At the r²SCAN level, cubic Ni3Pt5 (Im-3m, no. 229) shows a theoretical E_gap of 0.00 eV.
At the r²SCAN level, a (11-20) slab of hexagonal Hf2W3Al (P6_3/mmc, no. 194) shows a work function of 3.83 eV.
At the r²SCAN level, triclinic La7YBi7IO32 (P1, no. 1) shows a modulus of elasticity in shear of 43 GPa and a Young modulus of 116 GPa.
At the r²SCAN+rVV10 level, a (100) slab of tetragonal Sc3RuBr4 (I4_1/a, no. 88) shows a surface energy γ of 0.35 J m-2.
According to r²SCAN, orthorhombic ordered MnCoNiSn0.5Ge0.5 (Pmmm, no. 47) has an E_f of -0.26 eV per atom.
According to r²SCANh, Sr2PbAl2O3 (R32) has a magnetic moment of 0.00 Bohr magnetons per atom.
At the r²SCAN level, AlB2-type ZrB2 shows a cell volume per atom of 10.3 Å^3/atom. In the lab, ZrB2 (P6/mmm) shows a volume of 10.18 Å³/atom (diffraction).
According to r²SCAN, rhombohedral Ti2Ru3Sb2 (R3m, no. 160) has an E_f of -0.65 eV per atom.